DFT results

Crystal, Symmetry, Case, observed, Functional, Remark, Result
In3PAs2, I-4m2, -, -, DFT (r2SCAN), -, shear modulus (Hill average) 30.76 GPa; Young's modulus (Hill average) 79.01 GPa; elastic constant C11 109.0 GPa; elastic constant C12 26.59 GPa; elastic constant C13 47.75 GPa
Ti₄InO₃, #194, on the lattice of Ti4InN3, -, MVS, -, density of states within about 0.4 eV of the Fermi level 0.558 states/eV per atom
ZrMo₂O₈, #12, +1.6% uniaxial strain along [001], -, r2SCAN+D3(BJ), -, mean electron mass 1.01 electron masses
YScSb, #129, -, -, WC, -, volume 25 Å³ per atom
ScTa₆Nb₂, #164, +2% uniaxial strain along [11-20], -, TM, -, density of states within about 0.2 eV of the Fermi level 1.207 states/eV per atom
TiNbGa₂As₂, #99, on the lattice of TiNbSi2As2, -, DFT (r2SCAN), -, density of states within about 0.2 eV of the Fermi level 0.426 states/eV per atom; shear modulus (Hill average) 76.27 GPa; Young's modulus (Hill average) 197.7 GPa; elastic constant C11 256.8 GPa; elastic constant C12 146.3 GPa; elastic constant C13 99.62 GPa
Ba₅Se₂I₆, #12, -, -, DFT-LDA, doubtful: it includes the strain energy of another functional's geometry, energy of formation -2.2 eV per atom
CoCuAl, #74, -, -, EAM (force field), without LO-TO splitting, top optical phonon 371 cm⁻¹
Ca₂BiTaO₆, #225, -, -, MACE-MPA-0 (machine-learned potential), -, energy of formation -2.4 eV per atom
Ga₂NSb, #156, +3% shear strain between [1-100] and [0001], -, DFT (PBEsol), doubtful, energy relative to the unstrained cell 0.452 meV/atom
LaTaN₂O, #99, -, "LaTaN2O (alloy, Imma): band gap 2.0 eV (optical measurement)", BEEF-vdW, -, theoretical smallest direct gap 1.160 eV
Ni5Ag2Sn, I4/mmm, on the lattice of Ni5Cu2Sn, -, hybrid DFT (HSE06), -, theoretical band gap 0.0 eV
Fe₇Ni₃, #12, "+2% uniaxial strain along [001], other dimensions held", -, BEEF-vdW, -, density of states within about 0.2 eV of the Fermi level 0.971 states/eV per atom; spin polarisation near the Fermi level -48.55 %; largest spin moment on one atom 2.520 μB
SrCl2, Pnnm, -, SrCl2 (Fm-3m): band gap 7.5 eV (Cl K and L2), PBE0, -, theoretical band gap 7.4 eV
Nb₂Se, #129, -, -, HSE06+D3(BJ), without LO-TO splitting, top optical phonon 287 cm⁻¹
Ti₄CrN₄, #87, +3.6% biaxial strain in the (001) plane, -, DFT (r2SCAN), -, "density of states within about 0.2 eV of the Fermi level 0.490 states/eV per atom; spin polarisation near the Fermi level 9.50 %; largest spin moment on one atom 2.652 μB; mean in-plane stress, positive in tension 9.855 GPa"
Hf₂Zr₃N₄, #164, -, -, DFT (PBEsol), -, volume 13 Å³ per atom
Cr₂MoVN₄, #156, P3m1 order with 4% unlike pairs, -, hybrid DFT (HSE06), doubtful: it includes the strain energy of another functional's geometry, energy of formation -0.4 eV per atom
YTeS, #8, on the lattice of YSeS, -, B1WC, -, theoretical smallest direct gap 2.186 eV
Ti₄CoCu, #123, -, -, EAM (force field), doubtful: it relaxed to a cell whose proportions differ from the given one's by over 8%, volume 16 Å³ per atom
Ga8P7Sb, I-42m, -1.6% biaxial strain in the (001) plane, -, PET-OMAD-S (machine-learned potential), -, volume 21 Å³ per atom
Ag₁₂In₃Sn, #229, -, -, TM, -, density of states within about 0.4 eV of the Fermi level 0.321 states/eV per atom
CrSn₂O₆, #136, "-2.4% uniaxial strain along [110], other dimensions held", -, DFT-LDA, -, theoretical band gap 0.0 eV
Sn₄Pb₂S₃Te₃, #6, -, -, hybrid DFT (HSE06), -, theoretical smallest direct gap 0.319 eV
Cu₂TiN₂, #164, -, -, HISS, -, elastic constant C33 194.0 GPa; elastic constant C44 91.71 GPa; Poisson's ratio (Hill average) 0.264; longitudinal speed of sound in a polycrystal 6.842 km/s; transverse speed of sound in a polycrystal 3.876 km/s; elastic Debye temperature 594.0 K
Co₂O, #58, on the lattice of Co2N, -, HSE12, -, theoretical band gap 0.0 eV
MnH₁₂TeO₉, #146, at 3 GPa, -, PET-OMat-S (machine-learned potential), -, volume 9 Å³ per atom
Si, C2/m, +1.2% biaxial strain in the (010) plane, -, hybrid DFT (HSE06), -, lowest optical phonon at the zone centre (negative if imaginary) 106.5 cm⁻¹
SnTaMoS₆, #156, at 3 GPa, -, rev-vdW-DF2, -, density of states within about 0.2 eV of the Fermi level 0.329 states/eV per atom
TaRh₂, #62, -, -, DFT (r2SCAN), -, volume 15 Å³ per atom
TaMoSi, #189, -, -, OFR2, -, volume 15 Å³ per atom
HfSn₃S₆Se₂, #156, +1.5% biaxial strain in the (10-10) plane, -, HSE03, -, theoretical band gap 0.9 eV